Relaxed structures from a DFT study of Fe on Zn's site in ZnInGaO4 (R3m)

They can include metastable forms and reference structures, such as a clean host or a free molecule. Learned potentials proposed many of the starting structures, and made any amorphous part.

A periodic cell (FeGa9In9O36Zn8, charge +1, net moment 5 μB), relaxed in DD-RSH-CAM:
63
Lattice="-4.966 -8.6013 0 4.966 -8.6013 0 -1.6553 -4.7785 8.5883" pbc="T T T"
Fe 0.001 -17.204 0.045
O -0.005 -15.355 0.523
O -3.364 -9.527 0.529
O 3.363 -9.522 0.523
O -1.658 -12.419 0.569
O 1.649 -12.421 0.569
O -0.006 -9.558 0.569
O -1.654 -6.692 0.57
O 1.651 -6.688 0.564
O 0.001 -3.824 0.57
O 0.001 -17.203 2.413
O -1.638 -14.341 2.478
O 1.64 -14.341 2.48
Ga -1.653 -12.423 2.529
Ga 1.654 -12.423 2.533
O -3.312 -11.454 2.498
O 0.005 -11.471 2.523
O 3.308 -11.452 2.48
Ga 0 -9.56 2.529
O -1.668 -8.607 2.499
O 1.669 -8.613 2.479
Ga -1.657 -6.688 2.531
Ga 1.658 -6.692 2.521
O 0 -5.734 2.521
Ga -0.003 -3.822 2.531
Ga -0.002 -15.284 2.56
Ga -3.304 -9.561 2.566
Ga 3.304 -9.559 2.56
O -1.64 -18.149 4.478
O -3.302 -15.297 4.462
O 0 -15.31 4.478
O -4.99 -12.426 4.487
O -1.664 -12.43 4.471
O 1.683 -12.44 4.488
O -3.33 -9.546 4.486
O 0.001 -9.547 4.471
O -1.666 -6.669 4.487
In -1.661 -14.336 5.537
In 1.644 -14.34 5.548
In -3.315 -11.469 5.541
In -0.004 -11.466 5.523
In 3.31 -11.456 5.548
In -1.657 -8.597 5.541
In 1.653 -8.596 5.537
In 0.009 -5.739 5.521
In -0.004 -17.2 5.579
O -1.664 -16.241 6.591
O -3.322 -13.381 6.584
O -0.003 -13.377 6.582
O -4.972 -10.516 6.6
O -1.66 -10.509 6.579
O 1.652 -10.51 6.582
O -3.31 -7.637 6.6
O -0.004 -7.634 6.584
O -1.657 -4.777 6.705
Zn -1.661 -16.244 8.577
Zn -3.293 -13.368 8.569
Zn -0.027 -13.367 8.571
Zn -4.947 -10.5 8.587
Zn -1.658 -10.512 8.571
Zn 1.631 -10.497 8.571
Zn -3.313 -7.669 8.587
Zn -0.002 -7.668 8.569

A periodic cell (FeGa9In9O36Zn8, net moment 2 μB), relaxed in DD-RSH-CAM with forces of up to 0.14 eV/Å left:
63
Lattice="-4.966 -8.6013 0 4.966 -8.6013 0 -1.6553 -4.7785 8.5883" pbc="T T T"
Fe -4.935 -8.621 0.114
O -0.018 -15.222 0.573
O -1.654 -12.425 0.574
O 1.648 -12.421 0.567
O -3.232 -9.603 0.571
O 0 -9.56 0.574
O 3.24 -9.578 0.575
O -1.661 -6.691 0.566
O 1.646 -6.685 0.562
O -0.003 -3.819 0.566
O 0.008 -17.208 2.349
Ga -0.002 -15.272 2.518
O -1.668 -14.334 2.528
O 1.663 -14.331 2.51
Ga -1.656 -12.426 2.526
Ga 1.657 -12.426 2.531
O -3.315 -11.48 2.531
O 0.004 -11.471 2.522
O 3.311 -11.477 2.511
Ga -3.288 -9.57 2.522
Ga 0.001 -9.555 2.527
Ga 3.292 -9.565 2.52
O -1.647 -8.591 2.532
O 1.647 -8.592 2.529
Ga -1.655 -6.684 2.535
Ga 1.647 -6.685 2.529
O -0.004 -5.732 2.51
Ga -0.004 -3.826 2.535
O -1.635 -18.15 4.457
O -3.319 -15.286 4.48
O 0.003 -15.313 4.455
O -4.976 -12.428 4.489
O -1.654 -12.42 4.473
O 1.661 -12.427 4.488
O -0.003 -9.56 4.474
O -3.332 -9.545 4.457
O -1.657 -6.678 4.489
In -1.661 -14.334 5.513
In -3.313 -11.468 5.521
In -0.006 -11.466 5.525
In -1.657 -8.597 5.52
In 1.651 -8.596 5.514
In -0.003 -17.199 5.551
In 1.663 -14.33 5.557
In 3.31 -11.477 5.558
In -0.007 -5.729 5.562
O -1.662 -16.242 6.581
O -3.309 -13.373 6.583
O -0.01 -13.382 6.574
O -4.966 -10.508 6.584
O -1.669 -10.503 6.577
O 1.652 -10.501 6.574
O -3.314 -7.645 6.586
O -0.005 -7.649 6.584
O -1.656 -4.777 6.641
Zn -0.006 -19.106 8.581
Zn -1.658 -16.246 8.576
Zn 1.644 -16.247 8.583
Zn -3.29 -13.374 8.567
Zn -0.016 -13.376 8.568
Zn -1.667 -10.507 8.572
Zn 1.642 -10.502 8.567
Zn 0.005 -7.668 8.568

A periodic cell (FeGa9In9O36Zn8, net moment 4 μB), relaxed in DD-RSH-CAM with forces of up to 0.16 eV/Å left:
63
Lattice="-4.966 -8.6013 0 4.966 -8.6013 0 -1.6553 -4.7785 8.5883" pbc="T T T"
Fe -4.945 -8.613 0.078
O -0.021 -15.238 0.587
O -1.656 -12.423 0.57
O 1.649 -12.421 0.566
O -3.259 -9.588 0.561
O -0.001 -9.558 0.571
O 3.254 -9.566 0.586
O -1.663 -6.691 0.566
O 1.649 -6.687 0.565
O -0.004 -3.816 0.566
O 0.003 -17.203 2.441
Ga -0.003 -15.275 2.537
O -1.667 -14.331 2.531
O 1.661 -14.332 2.514
Ga -1.657 -12.423 2.527
Ga 1.656 -12.424 2.528
O -3.312 -11.472 2.52
O 0.002 -11.469 2.511
O 3.311 -11.475 2.514
Ga -3.299 -9.564 2.531
Ga -0.002 -9.556 2.527
Ga 3.296 -9.562 2.536
O -1.652 -8.598 2.521
O 1.646 -8.594 2.531
Ga -1.656 -6.69 2.529
Ga 1.65 -6.687 2.529
O -0.003 -5.733 2.506
Ga -0.001 -3.823 2.529
O -1.644 -18.156 4.473
O -3.315 -15.289 4.479
O 0.003 -15.302 4.473
O -4.961 -12.422 4.475
O -1.652 -12.42 4.474
O 1.651 -12.422 4.476
O -3.323 -9.551 4.472
O -0.002 -9.563 4.475
O -1.655 -6.695 4.475
In -1.659 -14.331 5.524
In 1.665 -14.331 5.537
In -3.31 -11.469 5.529
In -0.004 -11.467 5.531
In 3.312 -11.48 5.537
In -1.655 -8.601 5.528
In 1.65 -8.6 5.523
In -0.003 -5.733 5.535
In -0.001 -17.201 5.553
O -1.662 -16.242 6.583
O -3.309 -13.375 6.582
O -0.004 -13.381 6.578
O -4.969 -10.512 6.587
O -1.664 -10.506 6.584
O 1.655 -10.508 6.577
O -3.312 -7.642 6.588
O -0.003 -7.648 6.582
O -1.648 -4.783 6.572
Zn -0.008 -19.106 8.581
Zn -1.66 -16.245 8.577
Zn 1.645 -16.245 8.581
Zn -3.292 -13.375 8.565
Zn -0.018 -13.375 8.568
Zn -1.666 -10.507 8.577
Zn 1.642 -10.501 8.568
Zn 0.005 -7.665 8.566

A periodic cell (FeGa9In9O36Zn8, charge +4, net moment 8 μB), relaxed in HSE06 with forces of up to 0.14 eV/Å left:
63
Lattice="-4.966 -8.6013 0 4.966 -8.6013 0 -1.6553 -4.7785 8.5883" pbc="T T T"
Zn -0.028 -11.453 0.053
Zn -3.201 -5.692 0.064
Zn -1.638 -2.983 0.066
O -0.026 -15.285 0.2
O -3.302 -9.564 0.207
O 3.291 -9.54 0.203
O -1.679 -12.432 0.584
O 1.645 -12.419 0.59
O -0.006 -9.534 0.584
O -1.611 -6.691 0.588
O 1.637 -6.681 0.561
O 0.022 -3.863 0.588
O 0.006 -17.206 2.2
O -1.546 -14.409 2.398
O 1.585 -14.399 2.418
O -3.325 -11.36 2.446
O 3.33 -11.377 2.418
O 1.773 -8.659 2.399
O -1.757 -8.644 2.446
Ga -1.649 -12.427 2.519
Ga 1.646 -12.419 2.534
O 0.001 -11.469 2.534
Ga 0.005 -9.561 2.518
Ga -1.656 -6.706 2.541
Ga 1.696 -6.714 2.504
Ga 0.013 -3.815 2.542
O 0.019 -5.746 2.603
Ga 0.013 -15.306 2.796
Ga -3.316 -9.554 2.828
Ga 3.329 -9.562 2.794
O -3.236 -15.334 4.436
O -1.713 -12.455 4.435
O -0.001 -9.49 4.435
O 1.714 -12.457 4.459
O -4.993 -12.381 4.487
O -1.707 -6.687 4.488
O -1.569 -18.109 4.608
O 0.001 -15.391 4.609
O -3.402 -9.502 4.646
In -0.019 -11.457 5.44
In 0.038 -5.755 5.383
In -1.678 -14.336 5.587
In 1.637 -14.335 5.568
In -3.323 -11.487 5.603
In 3.302 -11.452 5.568
In -1.645 -8.579 5.604
In 1.646 -8.58 5.587
In -0.016 -17.193 5.846
O -0.013 -13.343 6.548
O 1.618 -10.518 6.548
O -3.357 -13.4 6.582
O -1.648 -10.515 6.569
O -0.004 -7.592 6.584
O -1.707 -16.216 6.684
O -4.997 -10.568 6.707
O -3.277 -7.588 6.71
O -1.642 -4.785 6.69
Zn -3.21 -13.317 8.531
Zn -0.129 -13.299 8.5
Zn -1.648 -10.519 8.545
Zn 1.518 -10.442 8.5
Zn -0.005 -7.766 8.533
Fe -1.655 -4.782 8.535

A periodic cell (FeGa9In9O36Zn8, charge +4, net moment 2 μB), relaxed in HSE06 with forces of up to 0.25 eV/Å left:
63
Lattice="-4.966 -8.6013 0 4.966 -8.6013 0 -1.6553 -4.7785 8.5883" pbc="T T T"
Zn -0.019 -11.459 0.028
Zn -3.201 -5.699 0.036
Zn -1.631 -2.983 0.036
O -0.013 -15.601 0.244
O 3.572 -9.396 0.24
O -3.557 -9.411 0.272
O -1.687 -12.401 0.571
O 1.646 -12.42 0.573
O -0.036 -9.542 0.571
O -1.619 -6.694 0.579
O 1.626 -6.673 0.557
O 0.023 -3.853 0.579
O -1.554 -14.387 2.349
O 1.75 -8.663 2.348
O -0.002 -17.202 2.353
O 1.577 -14.39 2.382
O -3.324 -11.369 2.442
O 3.319 -11.374 2.381
O -1.748 -8.638 2.443
Ga -1.65 -12.418 2.523
Ga 1.652 -12.423 2.536
O 0.012 -11.475 2.54
Ga -0.002 -9.565 2.523
Ga -1.662 -6.702 2.537
Ga 1.691 -6.711 2.494
Ga 0.008 -3.811 2.537
O 0.01 -5.74 2.591
Ga -0.005 -15.317 2.753
Ga -3.337 -9.541 2.781
Ga 3.33 -9.54 2.751
O -3.223 -15.341 4.417
O -1.692 -12.466 4.444
O 0.017 -9.503 4.445
O 1.738 -12.472 4.492
O -5.014 -12.4 4.504
O -1.701 -6.659 4.505
O -1.605 -18.127 4.587
O -0.001 -15.352 4.589
O -3.375 -9.518 4.622
In 0.074 -5.776 5.378
In -0.009 -11.462 5.463
In 1.624 -14.353 5.59
In -1.667 -14.338 5.59
In -3.312 -11.484 5.589
In 3.311 -11.432 5.587
In -1.641 -8.591 5.589
In 1.653 -8.59 5.59
In -0.01 -17.197 5.787
O -3.354 -13.405 6.581
O -0.001 -13.354 6.594
O -1.639 -10.521 6.574
O 1.634 -10.525 6.594
O 0.002 -7.593 6.58
O -1.693 -16.224 6.664
O -4.985 -10.557 6.689
O -3.282 -7.605 6.69
O -1.648 -4.782 6.822
Zn -3.246 -13.314 8.524
Zn -0.143 -13.291 8.532
Zn -1.66 -10.51 8.538
Zn 1.506 -10.434 8.532
Zn -0.024 -7.732 8.525
Fe -1.65 -4.788 8.528

A periodic cell (FeGa9In9O36Zn8, charge +3, net moment 7 μB), relaxed in HSE06 with forces of up to 0.11 eV/Å left:
63
Lattice="-4.966 -8.6013 0 4.966 -8.6013 0 -1.6553 -4.7785 8.5883" pbc="T T T"
Zn -0.014 -11.461 0.049
Zn -3.187 -5.692 0.011
Zn -1.631 -2.995 0.012
O -0.003 -15.318 0.177
O 3.332 -9.542 0.179
O -1.679 -12.414 0.571
O 1.662 -12.429 0.585
O -3.318 -9.553 0.562
O -0.021 -9.543 0.571
O -1.622 -6.7 0.58
O 1.617 -6.669 0.563
O 0.024 -3.848 0.58
O -0.11 -17.14 2.239
O -1.571 -14.391 2.391
O 1.565 -14.403 2.416
O 3.324 -11.358 2.417
O 1.746 -8.646 2.391
Ga -1.646 -12.437 2.524
Ga 1.649 -12.421 2.533
O -3.307 -11.457 2.534
O 0.006 -11.472 2.519
Ga 0.016 -9.559 2.524
O -1.663 -8.61 2.535
Ga -1.655 -6.699 2.535
Ga 1.675 -6.701 2.514
Ga 0.008 -3.818 2.535
Ga -3.287 -9.57 2.572
O 0.007 -5.738 2.582
Ga -0.018 -15.295 2.809
Ga 3.304 -9.541 2.809
O -3.249 -15.327 4.447
O -1.661 -12.478 4.455
O 1.714 -12.458 4.465
O -5.025 -12.4 4.486
O -3.413 -9.497 4.47
O 0.044 -9.525 4.456
O -1.706 -6.65 4.486
O -1.613 -18.122 4.621
O -0.011 -15.346 4.621
In 0.028 -5.75 5.433
In -3.318 -11.469 5.5
In -0.009 -11.463 5.472
In -1.658 -8.593 5.501
In -1.683 -14.333 5.626
In 1.649 -14.331 5.596
In 3.305 -11.465 5.596
In 1.639 -8.579 5.626
In 0.002 -17.204 5.756
O -1.672 -10.502 6.538
O -3.358 -13.374 6.581
O 0.003 -13.346 6.589
O 1.629 -10.532 6.589
O -0.029 -7.606 6.582
O -1.684 -16.229 6.678
O -4.955 -10.551 6.65
O -3.271 -7.633 6.652
O -1.634 -4.79 6.717
Zn -3.284 -13.361 8.547
Zn -0.132 -13.298 8.538
Zn -1.667 -10.507 8.521
Zn 1.517 -10.44 8.538
Zn -0.004 -7.679 8.547
Fe -6.512 -13.444 8.586

A periodic cell (FeGa9In9O36Zn8, charge +2, net moment 4 μB), relaxed in HSE06:
63
Lattice="-4.966 -8.6013 0 4.966 -8.6013 0 -1.6553 -4.7785 8.5883" pbc="T T T"
Fe -0.003 -17.201 0.168
O 0.002 -15.355 0.484
O -3.363 -9.527 0.5
O 3.367 -9.528 0.486
O 1.643 -6.684 0.544
O -1.664 -12.407 0.559
O 1.652 -12.423 0.558
O -0.02 -9.559 0.559
O -1.649 -6.688 0.566
O 0.001 -3.831 0.566
O -0.002 -17.201 2.224
O -1.632 -14.339 2.448
O 1.67 -8.619 2.449
O 1.641 -14.339 2.485
Ga -1.65 -12.421 2.522
Ga 1.661 -12.427 2.534
O -3.322 -11.457 2.512
O 0.019 -11.479 2.541
O 3.307 -11.454 2.485
Ga 0 -9.564 2.522
O -1.671 -8.597 2.513
Ga -1.653 -6.678 2.531
Ga 1.661 -6.693 2.502
Ga -0.009 -3.83 2.531
Ga -0.001 -15.255 2.56
Ga -3.283 -9.573 2.57
Ga 3.278 -9.574 2.559
O 0.003 -5.736 2.551
O -3.281 -15.308 4.447
O -1.611 -18.129 4.458
O -0.002 -15.344 4.458
O 1.72 -12.461 4.53
O -5.025 -12.441 4.526
O -1.664 -12.437 4.465
O -3.362 -9.528 4.469
O 0.006 -9.543 4.465
O -1.67 -6.63 4.526
In -1.659 -14.342 5.537
In -3.317 -11.471 5.535
In -0.003 -11.466 5.52
In -1.656 -8.595 5.536
In 1.659 -8.595 5.537
In 0.045 -5.76 5.513
In -0.006 -17.199 5.614
In 1.621 -14.356 5.571
In 3.311 -11.428 5.571
O -1.666 -16.24 6.6
O -3.323 -13.385 6.581
O -0.007 -13.386 6.584
O -4.97 -10.52 6.607
O -1.666 -10.506 6.568
O 1.658 -10.503 6.584
O -3.306 -7.637 6.607
O -0.001 -7.631 6.581
O -1.674 -4.768 6.98
Zn -3.286 -13.354 8.546
Zn -1.662 -10.509 8.547
Zn -0.011 -7.681 8.546
Zn -1.661 -16.244 8.574
Zn -0.052 -13.358 8.557
Zn -4.921 -10.492 8.569
Zn 1.609 -10.479 8.557
Zn -3.306 -7.695 8.569

A periodic cell (FeGa9In9O36Zn8, charge +2, net moment 4 μB), relaxed in DD-RSH-CAM with forces of up to 0.13 eV/Å left:
63
Lattice="-4.966 -8.6013 0 4.966 -8.6013 0 -1.6553 -4.7785 8.5883" pbc="T T T"
Zn -0.008 -11.465 0.003
Fe -0.005 -17.199 0.274
O -3.356 -9.532 0.54
O 1.653 -6.689 0.543
O 0.005 -15.327 0.555
O -1.67 -12.405 0.564
O 1.66 -12.427 0.57
O -0.024 -9.555 0.563
O 3.345 -9.543 0.553
O -1.657 -6.691 0.569
O -0.001 -3.823 0.569
O 0.002 -17.203 2.379
O -1.64 -14.327 2.458
O 1.648 -14.339 2.53
Ga -1.654 -12.419 2.531
Ga 1.655 -12.424 2.524
O -3.318 -11.459 2.523
O 0.007 -11.473 2.528
O 3.31 -11.46 2.529
Ga -0.004 -9.561 2.53
O -1.667 -8.6 2.522
O 1.657 -8.619 2.458
Ga -1.654 -6.687 2.513
Ga 1.68 -6.704 2.479
Ga -0.002 -3.825 2.513
Ga -0.007 -15.255 2.561
Ga -3.285 -9.572 2.596
Ga 3.276 -9.569 2.561
O 0.016 -5.744 2.561
O -3.222 -15.343 4.424
O -1.627 -18.111 4.462
O -0.028 -15.34 4.461
O -5.011 -12.449 4.504
O -1.663 -12.44 4.483
O 1.696 -12.447 4.505
O -3.339 -9.541 4.497
O 0.01 -9.543 4.482
O -1.656 -6.64 4.503
In 0.116 -5.802 5.331
In 1.588 -14.376 5.452
In -3.312 -11.472 5.545
In -0.001 -11.468 5.528
In 3.312 -11.39 5.456
In -1.653 -8.598 5.544
In -0.002 -17.201 5.606
In -1.643 -14.341 5.556
In 1.666 -8.609 5.555
O -1.662 -16.242 6.603
O -3.357 -13.406 6.554
O 0.022 -13.389 6.578
O -4.983 -10.53 6.584
O -1.659 -10.51 6.577
O 1.673 -10.525 6.579
O -3.304 -7.62 6.583
O 0 -7.592 6.554
O -1.805 -4.687 6.845
Zn -3.298 -13.371 8.548
Zn -0.002 -7.662 8.548
Zn -0.04 -13.377 8.569
Zn -4.943 -10.498 8.563
Zn -1.658 -10.512 8.562
Zn 1.633 -10.479 8.57
Zn -3.312 -7.674 8.562
